[r²SCAN] ZrNi₈ [I4/mmm]: formation energy = -0.13 eV atom⁻¹
[optB88-vdW] Na2MnS2 [Ibam] (remark: not the ground state; doubtful: it includes the strain energy of another functional's geometry): formation energy = -1.02 eV atom⁻¹
[LDA] ordered Hf₁.₅Zr₀.₅OTe [P3m1] (remark: doubtful: it includes the strain energy of another functional's geometry): formation energy = -1.52 eV atom⁻¹
[r²SCAN] lithium orthoniobate [I4/mmm]: formation energy = -2.63 eV atom⁻¹
[optPBE-vdW] TaW3Cu2 [Cmmm]: formation energy = 0.22 eV atom⁻¹
[LDA] Bi₂GeTe₄ [I4̄m2] (remark: doubtful: it includes the strain energy of another functional's geometry): formation energy = -0.02 eV atom⁻¹ [lab value: Bi2GeTe4 (alloy, R-3m): formation enthalpy -114 kJ/mol (quantitative DTA)]
[r²SCAN] TaVW₆ [Cmmm]: formation energy = -0.08 eV atom⁻¹
[optB88-vdW] Sb2AlP2As [I4/mmm] (remark: doubtful: it includes the strain energy of another functional's geometry): formation energy = 0.03 eV atom⁻¹
[PBEsol] Pb₅Sn₃ [P4/mmm]: formation energy = 0.00 eV atom⁻¹
[r2SCAN+rVV10] MoIrAu [P21/m]: formation energy = 0.04 eV atom⁻¹
[TM] InCuSn₈ [C222] (remark: doubtful: it includes the strain energy of another functional's geometry): formation energy = -0.03 eV atom⁻¹
[r2SCAN-L] Nb3Cr [Immm]: formation energy = 0.09 eV atom⁻¹
[r²SCAN] Ba4BiO6 [R-3c]: formation energy = -2.38 eV atom⁻¹
[PBEsol] CdHg2ZnTe4 [I-4]: formation energy = -0.26 eV atom⁻¹
[revTPSS] HfSnPt₂S₈ [P2/m] (remark: doubtful: it includes the strain energy of another functional's geometry): formation energy = -0.63 eV atom⁻¹
[r²SCAN] SrAuNiBiSb [P4/nmm]: formation energy = -0.52 eV atom⁻¹
[vdW-DF2] Pb4S2SeTe [R3m], R3m order with 10% unlike pairs (remark: doubtful: it includes the strain energy of another functional's geometry): formation energy = -0.63 eV atom⁻¹
[PBEsol] In2GeTe4 [I-4m2]: formation energy = -0.11 eV atom⁻¹
[PET-OMat-S (machine-learned potential)] Fe₁₄CoCd [Cmmm]: formation energy = 0.10 eV atom⁻¹
[HSE06] UPt₂Ge₂ [P4/nmm] (remark: doubtful: it includes the strain energy of another functional's geometry): formation energy = -0.94 eV atom⁻¹
[r²SCAN] Ru₂Co₂Ag [I4mm] (remark: doubtful): formation energy = 0.36 eV atom⁻¹
[PET-OMat-S (machine-learned potential)] Pd₃CoPtNi₅ [Pm]: formation energy = 0.00 eV atom⁻¹
[HSE06] Zr₆AuBi₂ [P6̄2m]: formation energy = -0.48 eV atom⁻¹
[HSE06] Ni₄BGe [P4/mmm]: formation energy = -0.12 eV atom⁻¹
[PET-OMat-S (machine-learned potential)] nickel ditelluride [R3̄m] (remark: doubtful: it includes the strain energy of another functional's geometry): formation energy = -0.19 eV atom⁻¹ [lab value: NiTe2 (P-3m1): formation enthalpy -21 kcal/mol (298 K)]
[LAK] NaScS₂ [P6₃/mmc] (remark: doubtful: it includes the strain energy of another functional's geometry): formation energy = -2.02 eV atom⁻¹
[PET-OMat-S (machine-learned potential)] TiFeCoSi [P4₂22]: formation energy = -0.51 eV atom⁻¹
[TM] K₂NbVS₄ [P6̄m2]: formation energy = -1.22 eV atom⁻¹
[vdW-DF-cx] ordered PbS₀.₇₅Te₀.₂₅ [C2/c] (remark: doubtful: it includes the strain energy of another functional's geometry): formation energy = -0.62 eV atom⁻¹
[HSE06] iridium disulfide [P4₂/mnm] (remark: doubtful: it includes the strain energy of another functional's geometry): formation energy = -0.23 eV atom⁻¹ [lab value: IrS2 (orthorhombic, Pnma): formation enthalpy -133.1 kJ/mol, or -0.4598 eV/atom (298 K)]
[r2SCAN+rVV10] Zr₃N [P6₃22]: formation energy = -1.09 eV atom⁻¹
[PBEsol] Ti₂TaGe₃ [Cmmm]: formation energy = -0.42 eV atom⁻¹